Computed values

With EV93, we obtain for rhombohedral Ba2AuN in R-3m, no. 166 (remark: doubtful) a mean electronic dielectric constant ε∞ of 9.943 and a n_avg (long-wavelength limit, mean over directions) of 3.153.
Calculations on CdSiP2 in I-42d with r2SCAN meta-GGA yield a mean electronic dielectric constant ε∞ of 9.607 and a n_avg (long-wavelength limit, mean over directions) of 3.099. In the lab, it shows a refractive index of 3.379 (at 632.8 nm, along c, 300 K).
With DFT (PBEsol), we obtain for monoclinic Zn4TeSSe2 in Pm, no. 6 (remark: doubtful) a mean electronic dielectric constant ε∞ of 7.558 and a n_avg (long-wavelength limit, mean over directions) of 2.749.
Calculations on cubic Zn6GeO8 in Fm-3m, no. 225 with DFT (PBEsol) (remark: doubtful) yield a mean electronic dielectric constant ε∞ of 4.717 and a n_avg (long-wavelength limit, mean over directions) of 2.172.
Calculations on orthorhombic GaAl3SbPAs2 in Amm2, no. 38 with DFT (PBEsol) (remark: doubtful) yield a mean electronic dielectric constant ε∞ of 10.82 and a n_avg (long-wavelength limit, mean over directions) of 3.289.
With SG4, we obtain for tetragonal RbLiWO4 in I-4, no. 82 a mean electronic dielectric constant ε∞ of 2.463, a n_avg (long-wavelength limit, mean over directions) of 1.570 and a Δn (ne − no) of 0.000.
Calculations on BaSrTiSnO6 in F-43m with DFT (PBEsol) yield a mean electronic dielectric constant ε∞ of 5.126, a n_avg (long-wavelength limit, mean over directions) of 2.264 and a Δn (ne − no) of 0.000.
With DFT (PBEsol), we obtain for orthorhombic SrCaSe3S in Aem2, no. 39 (remark: doubtful) a mean electronic dielectric constant ε∞ of 7.658 and a n_avg (long-wavelength limit, mean over directions) of 2.767.
With DFT (PBEsol), we obtain for tetragonal KAuTe2 in P4/mbm, no. 127 (remark: doubtful) a mean electronic dielectric constant ε∞ of 10.70 and a n_avg (long-wavelength limit, mean over directions) of 3.271.
With DFT (PBEsol), we obtain for monoclinic ZrMoO5 in C2/c, no. 15 a mean electronic dielectric constant ε∞ of 3.949 and a n_avg (long-wavelength limit, mean over directions) of 1.987.
Calculations on orthorhombic Li2SiTeSe2 in Cmc21, no. 36 with AK13 yield a mean electronic dielectric constant ε∞ of 4.572 and a n_avg (long-wavelength limit, mean over directions) of 2.138.
Calculations on orthorhombic GaAl3BAs5 in Imm2, no. 44 with DFT (PBEsol) (remark: doubtful) yield a mean electronic dielectric constant ε∞ of 11.48 and a n_avg (long-wavelength limit, mean over directions) of 3.388.
With DFT (PBEsol), we obtain for monoclinic Cu2B2S2TeSe in C2, no. 5 (remark: doubtful) a mean electronic dielectric constant ε∞ of 10.26 and a n_avg (long-wavelength limit, mean over directions) of 3.202.
Calculations on Zn6Sb3AsO12 in Pc with DFT (PBEsol) yield a mean electronic dielectric constant ε∞ of 3.946 and a n_avg (long-wavelength limit, mean over directions) of 1.986.
With DFT (PBEsol), we obtain for orthorhombic Ti2N2S in Cmc21, no. 36 a mean electronic dielectric constant ε∞ of 8.050 and a n_avg (long-wavelength limit, mean over directions) of 2.837.
Calculations on vacancy-ordered double perovskite rubidium hexachlorostannate with r2SCAN meta-GGA yield a mean electronic dielectric constant ε∞ of 2.737, a n_avg (long-wavelength limit, mean over directions) of 1.655 and a Δn (ne − no) of 0.000. In experiments on it, the refractive index is 1.665 (powder, at 589 nm, grain immersion in white light).